Computed values

[PBEsol+DMFT at 600 K with J = 0.44 eV and a fixed double counting] NiAs-type cobalt(II) selenide (space group P6₃/mmc), j: 0.44, double counting: fixed, kelvin: 600: magnetic-ion share of the DMFT DOS at the gap edge where that share is smaller (0 if gapless or if a wide band sets the gap) = 0.0 %
[r2SCAN+U+rVV10] Rb2CrCl6 (space group Fm-3m): density = 3.12 g/cm3, energy relative to competing phases = 53 meV atom⁻¹
[r2SCAN meta-GGA] GaNiGe (space group F4̄3m): net magnetic moment μ = 0.00 μB/atom
[r2SCAN meta-GGA] Tl₅Na₃S₈ (space group C2): net magnetic moment μ = 0.00 μB/atom
[r2SCAN+D4] lithium selenide (Li₂Se) (space group P6₃mc): formation energy per atom = -1.34 eV atom⁻¹; vs experiment: Li2Se (Fm-3m): formation enthalpy = -420 kJ/mol (298 K, thermochemical tables)
[r2SCAN meta-GGA] lead selenite (PbSeO₃) (space group P4₁): calculated bandgap = 3.58 eV; vs experiment: PbSeO3 (P21/m): band gap = 3.17 eV
[r2SCAN meta-GGA] HfIr₂Si (space group Cmcm): formation energy per atom = -1.00 eV atom⁻¹
[GW (G0W0@HSE06)] K₂COS₂·2H₂O (space group C2): calculated bandgap = 5.96 eV
[r2SCAN meta-GGA] GdHS (space group P6₃/mmc): density = 6.72 g/cm3, cohesive energy (E_coh) = 4.85 eV atom⁻¹
[HSE06 hybrid DFT] ScCs₃Sb₂ (space group Ibam): calculated bandgap = 1.23 eV
[r2SCAN meta-GGA] Ra2MgPoO6 (space group Fm-3m): formation energy per atom = -2.20 eV atom⁻¹
[r2SCAN meta-GGA] CsCl-type ZnGd: density = 8.03 g/cm3, cohesive energy (E_coh) = 3.09 eV atom⁻¹, N(EF) = 0.61 per eV per atom; vs experiment: density = 7.923 g/cm³ (CsCl type, powder, 302 K, X-ray diffraction)